TaWSi2C4 (space group P3m1) was studied in r2SCAN-L, where its volume equals 12 A^3/atom.
ScBiO4 (space group Cmmm) was studied in SCAN, where its volume equals 13 A^3/atom.
Within PET-OMAD-S (machine-learned potential), Ga2AlAs2Sb (space group P3m1) is found to have a volume of 25 A^3/atom.
ordered Sn0.25Si0.75O2 (space group C2) was studied in rigid-ion Morse (force field), where its volume equals 15 A^3/atom.
Within DFT-PBEsol, Sr2GaSiAs (space group P21/m) is found to have a volume of 28 A^3/atom.
CoCu (space group Amm2) was studied in DFT-PBEsol, where its volume equals 11 A^3/atom.
Mg3MoO6 (space group R3) was studied in optB88-vdW, where its volume equals 11 A^3/atom.
RbNaIrF6 (space group P312) was studied in DFT (LDA), where its volume equals 17 A^3/atom.
Within rev-vdW-DF2, HfTa2Pt2S10 (space group C2/m) ((001) in-plane biaxial strain of +1.5%) is found to have a volume of 20 A^3/atom.
Within r2SCAN+D3(BJ), C7H9NO2S (space group P1) (at 1 GPa) (remark: doubtful: the cell isn't fully relaxed) is found to have a volume of 9 A^3/atom. In experiments on C7H9NO2S (P1) at ambient pressure, the volume is 10.14 Å³/atom (295 K, diffraction).
Within DFT-PBEsol, YTaO4 (space group Cmc2_1) (+3% strain applied along the [001] axis) is found to have a volume of 13 A^3/atom. In experiments on unstrained YTaO4 (P2/c), the volume is 12.25 Å³/atom (diffraction).
SrPbBi2 (space group P4/mmm) was studied in DFT (LDA), where its volume equals 30 A^3/atom.
BaSnO3 (space group R-3) (at 10 GPa) was studied in hybrid DFT (HSE06), where its volume equals 15 A^3/atom. Experiment gives BaSnO3 (Pm-3m) at ambient pressure a volume of 13.87 Å³/atom (diffraction).
Ca2Cd3Cu2 (space group C2/m) was studied in DFT (r2SCAN), where its volume equals 22 A^3/atom.
Within DFT (r2SCAN), Al4Si3GeO14 (space group R-3m) is found to have a volume of 9 A^3/atom.
LuBiSi2O7 (space group C2) was studied in DFT-PBEsol, where its volume equals 13 A^3/atom.
Within DFT-PBEsol, Al4SiO8 (space group C2/m) is found to have a volume of 10 A^3/atom.
Within PET-OMat-S (machine-learned potential), V3IrN (space group Pm-3m) is found to have a volume of 12 A^3/atom.
Within hybrid DFT (HSE06), ordered Hf0.5Ti0.5Ag5 (space group I4/mmm) (+0.5% strain applied along the [001] axis) is found to have a volume of 18 A^3/atom.
Y3PdZn2 (space group P4/mmm) (+1.2% strain applied along the [001] axis) was studied in DFT-PBEsol, where its volume equals 21 A^3/atom.
Within DFT (LDA), C6Al2Cl10N2S4 (space group P-1) (at 1 GPa) is found to have a volume of 19 A^3/atom. Measurements on C6Al2Cl10N2S4 (P-1) at ambient pressure find a volume of 22.63 Å³/atom (293 K, diffraction).
Pt3AgCu4 (space group Pmm2) was studied in DFT (r2SCAN), where its volume equals 14 A^3/atom.
Hf2ZrS5Se (space group P3m1) was studied in PET-OMAD-S+D3(BJ) (machine-learned potential), where its volume equals 21 A^3/atom.
Cd2HgC3N6 (space group C2/m) was studied in DFT (r2SCAN), where its volume equals 14 A^3/atom.
Within DFT-PBEsol, Zr2Ti3Ge4 (space group P2_1/c) ((001) in-plane biaxial strain of +0.8%) is found to have a volume of 17 A^3/atom.
GdSb2 (space group P4/nmm) was studied in DFT-PBEsol, where its volume equals 27 A^3/atom.
Within rVV10, C6H5N3OS (space group P21) (at 4 GPa) is found to have a volume of 9 A^3/atom. In the lab, C6H5N3OS (P21) at ambient pressure shows a volume of 10.86 Å³/atom (diffraction).
NbSi (space group F-43m) was studied in MACE-MPA-0 (machine-learned potential), where its volume equals 24 A^3/atom.
Si2CN4 (space group Aea2) (+0.5% strain applied along the [010] axis) was studied in hybrid DFT (HSE06), where its volume equals 13 A^3/atom.
Within DFT-PBEsol, PdCo3GeSi3 (space group R3) is found to have a volume of 12 A^3/atom.
Ga5Te6 (space group C2/m) was studied in r2SCAN-L, where its volume equals 27 A^3/atom.
Within GFN1-xTB (tight binding), ordered Sn0.375Ge0.3125Si0.3125 (space group P3m1) ((0001) in-plane biaxial strain of +2%) is found to have a volume of 27 A^3/atom.